Simulation summary

Q: What does HSE06 give for thallium lead iodide [I4/mcm, #140]?
A: The theoretical band gap is 2.13 eV.
Experiment gives TlPbI3 (Cmcm) a band gap of 2.17 eV (single crystal, UV-vis-IR absorption spectroscopy).

Task: estimate the HSE12 result for rhodium [R-3m, #166].
Answer: volume 13.5 Å³ per atom
In the lab, Rh (Fm-3m) shows a volume of 13.75 Å³/atom (diffraction).

Task: estimate the PET-OMAD-S+D3(BJ) (machine-learned potential) result for BeZn3Te4 [P3m1].
Answer: volume 25.6 Å³ per atom

Task: estimate the MS0 result for Ga₅AlP₅As [P3m1, #156].
Answer: theoretical smallest direct gap 1.810 eV

Task: estimate the PET-OMat-S (machine-learned potential) result for BeCu2PbTe4 [I-4].
Answer: lowest optical phonon at the zone centre (negative if imaginary) 46.47 cm⁻¹

Task: estimate the HSE06 result for KInSiGeO₆ [C2, #5] (remark: doubtful).
Answer: hole mass (harmonic mean over directions) 3.493 m_e

Task: estimate the PET-OMAD-S+D3(BJ) (machine-learned potential) result for MgSiO3 [C2/m] (+1.6% biaxial strain in the (001) plane).
Answer: energy relative to the unstrained cell 4.948 meV/atom and mean in-plane stress, positive in tension 4.768 GPa

Q: What does SCAN give for Ti₃Mg₅ [Pmmm, #47] (in the Ti₃In₅ lattice)?
A: The density of states within about 0.2 eV of the Fermi level is 0.638 states/eV per atom, the spin polarisation near the Fermi level is -5.04 % and the largest spin moment on one atom is 1.146 μB.

Q: What does PET-MAD-S 1.6 (machine-learned potential) give for ordered Rb₀.₅K₀.₅AuSe₀.₅S₀.₅ [Amm2, #38] ((001)-plane biaxial strain: +0.5%)?
A: The energy relative to the unstrained cell is 0.134 meV/atom and the mean in-plane stress, positive in tension is 0.140 GPa.

Task: estimate the PBEsol result for YZr₃N₄ [Cmmm, #65].
Answer: density of states within about 0.2 eV of the Fermi level 0.271 states/eV per atom

Q: What does PET-OMAD-S (machine-learned potential) give for gurimite (barium orthovanadate) (under uniaxial strain of -1.5% in the [1-100] direction)?
A: The energy relative to the unstrained cell is 0.816 meV/atom and the uniaxial stress, positive in tension is -1.116 GPa.

Q: What does r²SCAN give for LaYFe₂Ge₂Si₄ [Amm2, #38] (in the LaYRu₂Ge₂Si₄ lattice) (remark: without LO-TO splitting)?
A: The highest zone-center phonon is 375 cm⁻¹.

Task: estimate the LDA result for ordered Sn₀.₅Ge₀.₅Se₂ [Cmmm, #65].
Answer: formation energy -0.02 eV per atom

Q: What does DD-r2SCANH give for strontium aluminate [Pnma, #62]?
A: The theoretical band gap is 7.84 eV.
In the lab, SrAl2O4 (P21) shows a band gap of 6.5 eV.

Task: estimate the LDA result for ordered In₀.₅Ga₀.₅S₀.₂₅Se₀.₇₅ [R3m, #160].
Answer: volume 25.0 Å³ per atom

Task: estimate the r²SCAN result for HfTiGe4 [Amm2].
Answer: lowest optical phonon at the zone centre (negative if imaginary) 91.10 cm⁻¹

Q: What does LDA give for CaAg₂Te₂ [P-3m1, #164]?
A: The hole mass (harmonic mean over directions) is 0.204 m_e, the shear modulus (Hill average) is 15.66 GPa, the Young's modulus (Hill average) is 43.04 GPa, the elastic constant C11 is 85.58 GPa and the elastic constant C12 is 46.77 GPa.

Q: What does PBEsol give for CaMg₂Y₃Te₃Se₃ [Cm, #8]?
A: The bulk modulus is 59 GPa.

Task: estimate the PET-OMAD-S (machine-learned potential) result for RuIr3 [Cmmm].
Answer: formation energy -0.01 eV per atom

Q: What does PBEsol give for TaPO₅ [P4/nmm, #129] (pressure: 10 GPa) (remark: without LO-TO splitting)?
A: The highest zone-center phonon is 1219 cm⁻¹.

Task: estimate the PBEsol result for Cs2YbCl4 [I4/mmm].
Answer: theoretical smallest direct gap 0.569 eV

Q: What does HSE06 give for CaAg₂SiS₄ [I222, #23]?
A: The highest zone-centre vibration of the computed cell is 517.5 cm⁻¹.

Q: What does PBEsol give for rhombohedral antimony [R-3m, #166] ((10-10)-plane biaxial strain: -3%)?
A: The volume is 28.8 Å³ per atom.
As measured, unstrained Sb (R-3m) has a volume of 30.20 Å³/atom (diffraction).

Task: estimate the HSE06 result for Ga2NAs [Pmc21].
Answer: volume 16.4 Å³ per atom

Task: estimate the r²SCAN result for Ga₂Al₂BP₅ [R3m, #160] ((10-10)-plane biaxial strain: +1%) (remark: doubtful).
Answer: static dielectric constant 10.5

Task: estimate the r²SCAN result for rhombohedral perovskite PrNiO₃ (remark: doubtful).
Answer: formation energy -2.48 eV per atom

Q: What does HISS give for In5AlP6 [P3m1] (on the lattice of In5AlAs6)?
A: The theoretical band gap is 1.56 eV.

Task: estimate the vdW-DF-cx result for Ta₂WSnTe₈ [P3m1, #156] (remark: doubtful: it includes the strain energy of another functional's geometry).
Answer: formation energy -0.14 eV per atom

Task: estimate the TM result for LiZn₂InO₄ [I-42m, #121] (remark: doubtful: it includes the strain energy of another functional's geometry).
Answer: formation energy -1.58 eV per atom

Q: What does r²SCAN give for Ti2HgI2Br2 [C2/m] (remark: without LO-TO splitting)?
A: The highest zone-center phonon is 295 cm⁻¹.

Q: What does HSE06 give for BeZn₃S₂Se₂ [Cmm2, #35] ((001)-plane biaxial strain: -0.5%)?
A: The theoretical band gap is 3.28 eV.

Q: What does SOGGA give for Cs₂CdCl₂Br₂ [I4/mmm, #139]?
A: The electron effective mass is 0.45 electron masses.